crystal, space group, case, functional, remark, result, expt.
(010) In3Al2N3P2 surface, "Cm, #8", d_slab = 3.6 Å, HSE06, -, VBM depth below vacuum 6.1 eV, -
Hf2ZrC2N, "P3m1, #156", "Nb on the Hf site (Nb_Hf) (next to 3 C and 3 N), 1 out of 8", r²SCAN+SOC, -, substitution energy 1.3 eV, -
Sc3IrO, R-3c, -, r2SCAN, -, formation energy per atom -1.8 eV per atom, -
Ba3HfFe2O9, "P-3m1, #164", "neutral native O interstitial (O_i), 30 atoms/cell", PBEsol+DMFT, -, largest long-lived d-shell local moment in the paramagnetic state 3.891 μ_B; maximum short-time (τ = 0) d-shell moment 4.021 μ_B, -
AgZn4, "Immm, #71", -, PET-OMat-S (machine-learned potential), -, formation energy per atom 0.0 eV per atom, -
In7AlAs3Sb5, P3m1, "Sn substituting for Al, 1 in 4", MACE-MPA-0 (machine-learned potential), -, substitution energy 0.2 eV, -
2H-YCuO2, P63/mmc, "(11-20) surface, 7.0 Å film", HSE06, -, electron affinity (EA) 1.5 eV, -
MgY4In3, -, "slab cut parallel to the (100) plane, thickness ≈ 10 Å, indexed as {110} in the underlying cubic cell, Ga substituted for the outermost In", r2SCAN, -, work function Φ 3.6 eV, -
Sr2Mg2ZnCu3Si4, "Cm, #8", -, PBEsol, -, computed band gap 0.0 eV, -
LaIrSn, "P-62m, #189", -, PBEsol, -, density of states within about 0.2 eV of the Fermi energy 0.635 states/eV per atom, -
TiMoC, "I4_1md, #109", -, BEEF-vdW, doubtful: it includes the strain energy of another functional's geometry, formation energy per atom -0.4 eV per atom, -
Ir3RhAl6, "P3m1, #156", "neutral Al vacancy (V_Al) (site 1 of 6), 30 atoms/cell", r2SCAN, -, density of states within about 0.4 eV of the Fermi energy 0.419 states/eV per atom, -
Te4O9, R-3, -, PBE0, -, computed largest eigenvalue gap in the neighborhood of the Fermi level 4.278 eV; computed energy of the lowest unoccupied state relative to the highest occupied state 4.278 eV, -
Mn2Co2Ni2Au2N, Fmmm, -, HSE06, -, density of states within about 0.4 eV of the Fermi energy 0.232 states/eV per atom; spin polarization P close to the Fermi level -10.20 %; largest local magnetic moment (spin contribution) 3.608 μ_B, -
PdSe2, Pa-3, "In substituting for Pd, 1 in 8", optB88-vdW, -, density of states within about 0.4 eV of the Fermi energy 0.554 states/eV per atom, -
CsAgSe4, P212121, "neutral Se vacancy (next to 2 Ag and 1 Se), 24-atom cell", HLE16, -, computed largest eigenvalue gap in the neighborhood of the Fermi level 1.358 eV; computed energy of the lowest unoccupied state relative to the highest occupied state 1.358 eV, undoped CsAgSe4 (P212121): band gap = 1.63 eV (optical diffuse reflectance)
Pt4Pd5Zn, "Pmmm, #47", -, PET-MAD-S 1.6 (machine-learned potential), -, softest optical mode frequency at q = 0 (negative if unstable) 24.44 cm^-1, -
D019 Fe3Ga, P63/mmc, "(10-10) surface, 13.2 Å film", HSE06, -, computed band gap 0.0 eV, -
PbBiO2F, P21/m, "(010) surface, 7.7 Å film", HSE06, -, electron affinity (EA) 1.6 eV, -
Fe6SiGe2, "P-62m, #189", -, r2SCAN, -, density of states within about 0.2 eV of the Fermi energy 0.349 states/eV per atom; spin polarization P close to the Fermi level -54.14 %; Hill shear modulus 66.61 GPa; VRH Young's modulus 177.3 GPa; elastic modulus C11 267.5 GPa; elastic modulus C12 150.2 GPa, -
ordered W0.25Mo0.75Se1.5Te0.5, "Pmm2, #25", "Sb on the Te site (Sb_Te), 1 out of 4", optB88-vdW, "doubtful: the moment doesn't fit the electron count, so bands are partly filled on this k-mesh", computed largest eigenvalue gap in the neighborhood of the Fermi level 0.580 eV; computed energy of the lowest unoccupied state relative to the highest occupied state 0.000 eV, -
Ag4BiSb, "F-43m, #216", "Si on the Bi site (Si_Bi), 1 out of 4", optB88-vdW, -, density of states within about 0.4 eV of the Fermi energy 0.415 states/eV per atom, -
TiN3Cl3, "P-1, #2", "neutral Cl vacancy (V_Cl) (site 2 of 3), 28 atoms/cell", r²SCAN+D3(BJ), -, average outward displacement of the defect's nearest neighbors 0.389 angstrom; maximum host-atom displacement Δr_max 0.475 angstrom, -
CrRhAs, "P31m, #157", "vanadium on the Cr site, 1 out of 9", PBEsol, not the ground state; doubtful, density of states within about 0.4 eV of the Fermi energy 0.841 states/eV per atom; spin polarization P close to the Fermi level 21.47 %; net spin magnetic moment per cell 23.41 μ_B; largest local magnetic moment (spin contribution) 3.059 μ_B, -